Simulation summary

Calculations on V4W4Sn (space group No. 44) (at 2 GPa) with r2SCAN yield an average volume per atom of 15.2 Å^3/atom.

With r2SCAN, we obtain for MgCdZn2O4 (space group No. 25) an average volume per atom of 12.8 Å^3/atom.

With r²SCAN-L, we obtain for cubic inverse perovskite Ca3GeO (at 2 GPa) an average volume per atom of 20.1 Å^3/atom. Measurements on Ca3GeO (Pm-3m) at ambient pressure find a volume of 21.14 Å³/atom (diffraction).

Calculations on Ge3Si4C3 (space group Cm) (at 4 GPa) with GFN1-xTB (tight binding) yield an average volume per atom of 15.0 Å^3/atom.

With r2SCAN, we obtain for SrAu5Zn (space group No. 119) (at 2.5 GPa) an average volume per atom of 19.2 Å^3/atom.

With r2SCAN, we obtain for wurtzite-stannite Ag2HgGeS4 an average volume per atom of 23.1 Å^3/atom.

With SevenNet-0 (machine-learned potential), we obtain for MgMnSi (space group P4/nmm) (remark: doubtful: it relaxed to a cell whose proportions differ from the given one's by over 8%) an average volume per atom of 15.4 Å^3/atom.

Calculations on PdS6Br2 (space group No. 2) (+0.5% uniaxial strain along [001]) with rev-vdW-DF2 yield an average volume per atom of 23.4 Å^3/atom.

With rev-vdW-DF2, we obtain for Sc2CuGeO5 (space group No. 156) an average volume per atom of 12.1 Å^3/atom.

With LDA, we obtain for BaAuSn (space group No. 194) an average volume per atom of 29.8 Å^3/atom.

Calculations on Co2AuSn4 (space group R-3m) (at 10 GPa) with PBEsol yield an average volume per atom of 17.7 Å^3/atom.

Calculations on Au2Pb3 (space group P63/mmc) with PBEsol yield an average volume per atom of 26.3 Å^3/atom.

With LDA, we obtain for ScO2 (space group No. 136) an average volume per atom of 12.1 Å^3/atom.

With r2SCAN, we obtain for Hf2ZrN2 (space group No. 160) (at 5 GPa) an average volume per atom of 13.7 Å^3/atom.

With Stillinger-Weber (force field), we obtain for Cd2Hg2Te3S (space group No. 1) (-1% uniaxial strain along [001]) an average volume per atom of 31.3 Å^3/atom.

With PBEsol, we obtain for MoCu3S4 (space group No. 46) an average volume per atom of 17.7 Å^3/atom.

Calculations on BaPbBr (space group No. 166) with vdW-DF-cx yield an average volume per atom of 37.1 Å^3/atom.

With PBEsol, we obtain for KAlTe2 (space group No. 66) an average volume per atom of 34.7 Å^3/atom.

Calculations on Na9AsTe3 (space group No. 221) with r2SCAN yield an average volume per atom of 29.2 Å^3/atom.

With TPSS, we obtain for InB3N4 (space group No. 38) an average volume per atom of 10.0 Å^3/atom.

With r²SCAN+SOC, we obtain for B2 CoGa an average volume per atom of 11.5 Å^3/atom. Measurements on CoGa (Pm-3m) find a volume of 11.92 Å³/atom (diffraction).

With PBEsol, we obtain for Y4Ir7Pb6 (space group No. 229) an average volume per atom of 20.1 Å^3/atom.

With PBEsol, we obtain for La4PdPt3Si4 (space group No. 5) (+2% biaxial strain in the (001) plane) an average volume per atom of 22.0 Å^3/atom.

Calculations on C6H6Se4 (space group P21) (at 1 GPa) with r²SCAN+D3(BJ) yield an average volume per atom of 12.9 Å^3/atom.